First-principles data

Calculations on NiTaNb2W4 (C2/m, no. 12) with r²SCAN yield a mean bond length between the Ni site and its 8 nearest neighbours of 2.753 Å. With HSE, we obtain for Al2SSe2 (Cc, no. 9) (uniaxial [001] strain of +1%) a calculated minimum vertical band gap of 3.695 eV, a hole eff. mass (directional harmonic avg.) of 1.615 m_e, a total energy per atom referenced to zero strain of 0.531 meV atom⁻¹ and a uniaxial stress (tension positive) of 0.722 GPa. With mTASK, we obtain for Si4AsN3O2 (Cc, no. 9) (P1 ordering, 31% unlike pairs) an average electron effective mass of 2.17 m_e. With r²SCAN, we obtain for AlB2N2P (Imm2, no. 44) a lattice constant a of 2.642 Å, a cell length b of 9.976 Å, a c of 4.099 Å, a theoretical density of 3.308 g/cm^3 and a mean nearest-neighbor separation of 1.726 Å. Calculations on Cs2NiF5 (P4/mmm, no. 123) with r²SCAN yield a theoretical density of 4.177 g/cm^3, a mean nearest-neighbor separation of 2.159 Å, a lattice constant a of 6.381 Å, a c of 4.096 Å and a mean bond length between the Ni site and its 6 nearest neighbours of 1.892 Å. Calculations on InAl2GaN3As (Pm) with PET-OMat-S (machine-learned potential) yield a formation energy of -0.53 eV atom⁻¹. With PET-OMAD-S (machine-learned potential), we obtain for V4Mo3Ru2 (P-3m1) a G_H of 102.7 GPa, a Hill Young's modulus E_H of 269.6 GPa, a C11 of 372.2 GPa, a C12 of 171.5 GPa, a C13 of 181.5 GPa and a C33 of 352.4 GPa. With r²SCAN, we obtain for MgAuSb (F-43m, no. 216) ((001) plane strained biaxially by +2%) (remark: without LO-TO splitting) a highest phonon wavenumber at q = 0 (without LO–TO splitting) of 204 cm⁻¹. Calculations on HfTiAg (I4mm, no. 107) with GGA-PBEsol yield an atomic volume of 18.2 Å3/atom. With optB88-vdW, we obtain for AuBi (P6_3/mmc, no. 194) an atomic volume of 27.0 Å3/atom. Calculations on Ti5Se4 (I4/m, no. 87) (at 2.5 GPa) with HSE yield a DOS within ~0.2 eV of E_F of 0.516 states/eV per atom. With rVV10, we obtain for C2H8N2 (P2_1/c, no. 14) (remark: doubtful) a hole eff. mass (directional harmonic avg.) of 1.562 m_e. Calculations on Ce2FeGe4 (Amm2, no. 38) (+2% strain along the [100] axis, no transverse cell relaxation) with r²SCAN yield a DOS within ~0.2 eV of E_F of 1.108 states/eV per atom, a DOS spin polarization near E_F of 29.98 % and a max. atomic spin moment m_s of 1.859 μB. With HSE, we obtain for Pb2Zn3S5 (R3m, no. 160) (at 6 GPa) a (V − V_0)/V_0 of -9.641 %. With MACE-MPA-0 (machine-learned potential), we obtain for Pt2PbGa2 (P6_3/mmc, no. 194) a bulk elastic modulus of 87 GPa. Calculations on Hf3Rh4Ni (P4/mmm) with revTPSS (remark: doubtful: it includes the strain energy of another functional's geometry) yield a formation energy of -0.70 eV atom⁻¹. Calculations on β-InSe (P63/mmc) (+2% uniaxial strain along [0001]) with LDA yield an atomic volume of 28.8 Å3/atom. Calculations on Fe6Sc2N (P4/mmm, no. 123) with GGA-PBEsol yield a formation energy of -0.20 eV atom⁻¹. Calculations on Cs2LiInCl6 (Fm-3m, no. 225) (using the Cs2LiFeCl6 cell parameters) with GGA-PBEsol yield an average electron effective mass of 0.49 m_e. Calculations on zincblende BeSe ((111) plane strained biaxially by -1%) with DD-PBE0 yield a calculated minimum vertical band gap of 5.557 eV. In the lab, unstrained BeSe (zincblende, F-43m) shows a smallest direct gap of 5.5 eV (direct gap at zone centre). With LDA, we obtain for MnCo2Ge (Fm-3m, no. 225) ((001) plane strained biaxially by +3%) a DOS within ~0.2 eV of E_F of 0.427 states/eV per atom, a mean magnitude of the group velocity on the Fermi surface of 3.970 10⁵ m/s, a DOS spin polarization near E_F of 49.11 %, a max. atomic spin moment m_s of 2.939 μB, a magnetocrystalline anisotropy energy (positive for an easy axis) of -0.030 meV atom⁻¹ and a MAE per unit volume (positive for easy-axis anisotropy) of -0.430 MJ/m³. Experiment gives unstrained MnCo2Ge (Fm-3m) an ordered moment of 3.25 μB (for Mn, XMCD). With r²SCAN, we obtain for La3Sb2Te (P6_3/mmc, no. 194) a theoretical density of 6.173 g/cm^3, a mean nearest-neighbor separation of 3.237 Å, a lattice constant a of 4.607 Å, a c of 23.05 Å and a mean bond length between the La site and its 6 nearest neighbours of 3.283 Å. With DD-RSH-CAM, we obtain for K2TeCl4Br2 (I4/mmm, no. 139) a calculated minimum vertical band gap of 4.433 eV. Calculations on Ba2BiTaO6 (R-3) (at 2 GPa) with EV93 yield a median photon energy of the optical transitions of 6.906 eV.